Simulation summary

Al4As7In4N in R3m (at 2 GPa) was studied in HSE, where its V/N equals 23.2 Å³ per atom. lithium rubidium sulfate (RbLiSO4) in F-43m was studied in GGA-PBEsol, where its V/N equals 16.3 Å³ per atom. Experiment gives RbLiSO4 (P21/c) a volume of 15.06 Å³/atom (diffraction). iridium oxide (IrO2) in P4_2/mnm (+2% strain applied along the [100] axis) was studied in r²SCAN, where its V/N equals 10.6 Å³ per atom. In experiments on unstrained IrO2 (P42/mnm), the volume is 10.68 Å³/atom (diffraction). C2SiZr in P6_3mc was studied in r²SCAN, where its V/N equals 13.4 Å³ per atom. CdSeTeZn in R3m was studied in r²SCAN, where its V/N equals 28.7 Å³ per atom. ZrNiCuAl in F-43m (+1.5% biaxial strain in the (001) plane) was studied in MS-PBEl, where its V/N equals 14.7 Å³ per atom. Ba2InO6Ru in Fm-3m was studied in r²SCAN (remark: not the ground state), where its V/N equals 13.9 Å³ per atom. As measured, Ba2InO6Ru (P-3m1) has a volume of 14.34 Å³/atom (diffraction). ordered Cs0.4Li0.6I in C2/m was studied in r²SCAN, where its V/N equals 39.5 Å³ per atom. Cs3RbS2 in P-4m2 (at 0.5 GPa) was studied in MACE-MPA-0 (machine-learned potential), where its V/N equals 43.6 Å³ per atom. Within r²SCAN, CdMg2P2 in P3m1 is found to have a V/N of 19.9 Å³ per atom. Within optB88-vdW, TiAgNiAl in F-43m is found to have a V/N of 14.7 Å³ per atom. Within HISS+SOC, As3GaIn3Sb in Pm (-0.75% strain applied along the [001] axis) is found to have a V/N of 27.8 Å³ per atom.